First-principles data

| formula | space group | system | method | remark | result | measured |
|---|---|---|---|---|---|---|
| trigonal CoCu | P3m1 | -1.5% biaxial strain in the (0001) plane | optB88-vdW | - | net moment 0.8 μB per atom | - |
| rhombohedral Bi2FeAlO6 | R-3 | +1% biaxial strain in the (0001) plane | LDA+U | - | volume 11 Å³ per atom | - |
| hexagonal TiSTe | P6_3mc | - | DFT (LDA) | - | energy of formation -1.0 eV per atom | - |
| tetragonal LaMn2Si2 | I4/mmm | - | MS2 | - | density of states within about 0.2 eV of the Fermi level 0.568 states/eV per atom; spin polarisation near the Fermi level -36.51 %; largest spin moment on one atom 2.146 μB | ordered moment = 2.74 μB (for Mn, 4.2 K, neutron powder diffraction) |
| Os2HgZn4Ga | R-3m | - | PET-OMAD-S (machine-learned potential) | - | lowest optical phonon at the zone centre (negative if imaginary) 40.10 cm⁻¹ | - |
| BiSb3Se3Te3 | - | 2D sheet, +3% uniaxial strain in its plane, at right angles to a shortest lattice vector | HSE06@PBE | doubtful | ionization potential 5.7 eV | - |
| aluminum nitride (AlN) | - | - | GLLB-SC | - | calculated band gap 6.8 eV | band gap = 6.28 eV (wurtzite, 300 K) |
| monoclinic MgZnO2 | Cm | - | PBE0 | doubtful: it includes the strain energy of another functional's geometry | energy relative to the P3m1 order -0.581 meV/atom | - |
| tetragonal Co3Pt3PdZn | P4mm | - | DFT (LDA) | - | net moment 0.8 μB per atom | - |
| trigonal Mn2SSe | P3m1 | - | BLYP | not the ground state | volume 26 Å³ per atom | - |
| PbTiBr6 | - | 2D sheet, +1.6% uniaxial strain along a shortest lattice vector | DFT (LDA) | - | electron affinity 5.4 eV | - |
| CoNiSi4 | R-3m | +3% uniaxial strain along [0001] | PET-OMat-S (machine-learned potential) | - | energy relative to the unstrained cell 5.219 meV/atom; uniaxial stress, positive in tension 4.059 GPa | - |
| tetragonal NiCuAl2 | P4/mmm | - | MACE-MPA-0 (machine-learned potential) | - | volume 12 Å³ per atom | - |
| NiAs-type titanium monosulfide | - | +1.6% uniaxial strain along [0001] | DFT (PBEsol) | - | mean transverse strain -0.518 % | - |
| orthorhombic W3MoO12 | Pmm2 | +2.4% uniaxial strain along [010] | DFT (PBE) | doubtful | mean electron mass 0.24 electron masses | - |
| trigonal MgNi2O3 | P-3m1 | -1% biaxial strain in the (0001) plane | DFT (PBEsol) | - | net moment 0.7 μB per atom | - |